Volume: calculated and measured

C5H10N2S5 (P-1)
- calculated, r²SCAN+rVV10: 11.75 Å³/atom
- expt.: 12.41 Å³/atom (293 K, diffraction)

melilite-type Ho2Be2SiO7
- calculated, r2SCAN: 10.36 Å³/atom
- expt.: 10.52 Å³/atom (diffraction)

C8H6Cl2O2 (P-1)
- calculated, r²SCAN+rVV10: 10.88 Å³/atom
- expt.: 11.51 Å³/atom (150 K, diffraction)

NaCu3Ru4O12 (Im-3)
- calculated, PBE: 10.23 Å³/atom
- calculated, r2SCAN: 10.05 Å³/atom
- calculated, r²SCAN+U: 10.11 Å³/atom
- expt.: 10.16 Å³/atom (diffraction)

C8H8CdN4S2 (C2/c)
- calculated, r²SCAN+rVV10: 11.8 Å³/atom
- expt.: 12.18 Å³/atom (150 K, diffraction)

Ba4Ir3O10 (Cmce)
- calculated, r2SCAN: 14.94 Å³/atom
- expt.: 14.98 Å³/atom (diffraction)

Na2Pd(SeO4)2 (P-1)
- calculated, the RPA on the volume (on PBEsol's orbitals): 14.87 Å³/atom
- calculated, PBE: 16.01 Å³/atom
- calculated, r2SCAN: 14.9 Å³/atom
- expt.: 14.77 Å³/atom (193 K, diffraction)

Li4GeO4 (Cmcm)
- calculated, r2SCAN: 9.5 Å³/atom
- calculated, MACE-MPA-0 (machine-learned potential): 10.12 Å³/atom
- calculated, HSE06: 9.51 Å³/atom
- calculated, PBE: 9.866 Å³/atom
- calculated, LDA: 9.304 Å³/atom
- calculated, PBEsol: 9.576 Å³/atom
- calculated, the RPA on the volume (on PBEsol's orbitals): 9.59 Å³/atom
- calculated, vdW-DF: 10.5 Å³/atom
- expt.: 9.60 Å³/atom (diffraction)